Calculated properties

1. VSnPtSe6 [P3m1], +1.5% uniaxial strain along [11-20]: rev-vdW-DF2 magnetic moment per atom 0.14 Bohr magnetons per atom
2. TaWSe4 [P-6m2], +1% biaxial strain in the (0001) plane: PBE+D3(BJ) lattice strain Δd/d_0 of the (0001) planes -0.636 %
3. FeVO4 (iron(III) vanadate) [Cmcm], +1.5% shear strain between [001] and [010]: r2SCAN (remark: not the ground state) average nearest-neighbour interatomic distance 1.755 angstrom, distance from vanadium to the closest atom in its first coordination shell 1.668 angstrom, d_max from V to its first coordination shell 1.778 angstrom
4. ordered CuIn0.5Ga0.5O2 [P2/m]: LDA enthalpy of formation -1.49 eV per atom
5. Sb2GeO5 [Cmc21], +2.25% shear strain between [100] and [001]: HSE06@PBE computed E_g^dir 3.491 eV
6. ZrSi (zirconium monosilicide) [P63/mmc]: PET-MAD-S 1.6 (machine-learned potential) energy per atom referenced to the Pnma structure 716.7 meV atom⁻¹
7. ZnWO4 (zinc tungsten oxide) [F-43m]: PBEsol cell volume per atom 25.9 Å³/atom [experiment: ZnWO4 (P2/c): volume 11.07 Å³/atom (293 K, diffraction)]
8. NiGaSn [I4mm]: PBEsol enthalpy of formation -0.07 eV per atom
9. InGaSb2 [P3m1]: PBE (remark: without LO-TO splitting) highest optical phonon frequency at Γ 195 cm^-1
10. TiNbN2 [P4/mmm], +1% uniaxial strain along [110]: PET-MAD-S 1.6 (machine-learned potential) cell volume per atom 10.3 Å³/atom
11. Pd3Sn [P-6m2], +2.4% biaxial strain in the (0001) plane: LDA computed band-gap energy 0.00 eV
12. IrS2 (iridium(IV) sulfide) [Pnnm]: PBEsol enthalpy of formation -0.42 eV per atom [experiment: IrS2 (Pnma): formation enthalpy -138 kJ/mol]